Crystal	Symmetry	System	Method	Remark	Result	experiment
MgNbOsGa	F4̄3m	-	DD-RSH-CAM	-	calculated largest Eg near the Fermi energy 0.727 eV; calculated energy of the lowest unoccupied state relative to the highest occupied state 0.727 eV	-
O1-NiO2	P-3m1	Sc substituting for Ni, 1 in 9	DFT-LDA	-	calculated largest Eg near the Fermi energy 0.296 eV; calculated energy of the lowest unoccupied state relative to the highest occupied state 0.000 eV	-
Zn₃Se₂Te	Cc	-	r2SCAN meta-GGA	-	calculated largest Eg near the Fermi energy 1.712 eV; calculated energy of the lowest unoccupied state relative to the highest occupied state 1.712 eV	-
HfSiO₄	I4₁/amd	Hf-site Sn (Sn_Hf), on 1 of 6 sublattice sites	r2SCAN0	-	calculated largest Eg near the Fermi energy 6.440 eV; calculated energy of the lowest unoccupied state relative to the highest occupied state 6.440 eV	undoped HfSiO4 (amorphous): band gap 6.0 eV
H₄CoO₂Br₂	C2/m	neutral H vacancy (V_H), 27-atom supercell	r2SCAN meta-GGA	doubtful	calculated largest Eg near the Fermi energy 0.811 eV	-
Ti2Si5C7	R3m	-	GGA-PBEsol	-	calculated largest Eg near the Fermi energy 1.073 eV; calculated energy of the lowest unoccupied state relative to the highest occupied state 1.073 eV	-
InAl3P4	R3m	neutral P vacancy (site 1 of 4), 32-atom cell	vdW-DF-cx	-	calculated largest Eg near the Fermi energy 0.536 eV; calculated energy of the lowest unoccupied state relative to the highest occupied state 0.000 eV	-
Mg₃Nb₆O₁₁	P3̄m1	-	TASK	-	calculated largest Eg near the Fermi energy 0.837 eV; calculated energy of the lowest unoccupied state relative to the highest occupied state 0.837 eV	-
Hf₂TiGeO₈	P2	-	GW (G0W0@r2SCAN)	-	calculated largest Eg near the Fermi energy 5.334 eV; calculated energy of the lowest unoccupied state relative to the highest occupied state 5.334 eV	-
α-V₂O₅	Pmmn	vanadium-site Ni (Ni_V), on 1 of 8 sublattice sites	HSE06 hybrid DFT	-	calculated largest Eg near the Fermi energy 2.160 eV; calculated energy of the lowest unoccupied state relative to the highest occupied state 2.160 eV; total magnetic moment per cell 1 Bohr magnetons; largest local spin magnetic moment μ_spin 0.939 Bohr magnetons	undoped V2O5 (Pmmn): band gap 2.4 eV
Sr₄HfCoO₈	Cmmm	neutral O vacancy (V_O) (next to 1 Hf), 28-atom supercell	r2SCAN+rVV10	doubtful	calculated largest Eg near the Fermi energy 0.530 eV	-
pseudobrookite-type Al₂TiO₅	-	-	DFT-LDA	-	calculated largest Eg near the Fermi energy 3.035 eV; calculated energy of the lowest unoccupied state relative to the highest occupied state 3.035 eV	-
WMoSe3Te	P-3m1	-	HSE06+D3(BJ)	-	calculated largest Eg near the Fermi energy 1.156 eV; calculated energy of the lowest unoccupied state relative to the highest occupied state 1.156 eV	-
natrochalcite-type NaH₃Co₂Mo₂O₁₀	-	Co-site Ga (Ga_Co), on 1 of 4 sublattice sites	PBE0-1/3	doubtful	calculated largest Eg near the Fermi energy 2.627 eV; calculated energy of the lowest unoccupied state relative to the highest occupied state 2.627 eV	-
ordered SnPtS₂.₅Se₁.₅	Pm	-	rVV10	-	calculated largest Eg near the Fermi energy 0.428 eV; calculated energy of the lowest unoccupied state relative to the highest occupied state 0.428 eV	-
Ag₃PS₄	Pmn2₁	-	PBE0	-	calculated largest Eg near the Fermi energy 2.909 eV; calculated energy of the lowest unoccupied state relative to the highest occupied state 2.909 eV	optical gap 2.43 eV (at room temperature, by diffuse reflectance)